First-principles data

chalcopyrite AgGaS2 (space group I-42d), window: 150 450 / HSE06 hybrid DFT / strongest Raman line between 150 and 450 cm⁻¹ in HSE06 288 cm⁻¹ / scattering efficiency of the strongest Raman line between 150 and 450 cm⁻¹ in HSE06 1168.3 10⁻⁹ per cm and steradian / scattering efficiency of all the Raman lines between 150 and 450 cm⁻¹, longitudinal ones aside, in HSE06 1736.3 10⁻⁹ per cm and steradian / share of the strongest Raman line between 150 and 450 cm⁻¹ in the spectrum's area, in HSE06 59 % / highest vibration at Γ, without the longitudinal shift, in HSE06 361 cm⁻¹; vs experiment: highest zone-centre phonon 368.3 cm⁻¹ (E(TO) mode)
K3AsS3 (space group P213), window: 150 450 / HSE06 hybrid DFT / strongest Raman line between 150 and 450 cm⁻¹ in HSE06 372 cm⁻¹ / scattering efficiency of the strongest Raman line between 150 and 450 cm⁻¹ in HSE06 190.5 10⁻⁹ per cm and steradian / scattering efficiency of all the Raman lines between 150 and 450 cm⁻¹, longitudinal ones aside, in HSE06 539.4 10⁻⁹ per cm and steradian / share of the strongest Raman line between 150 and 450 cm⁻¹ in the spectrum's area, in HSE06 25 % / highest vibration at Γ, without the longitudinal shift, in HSE06 378 cm⁻¹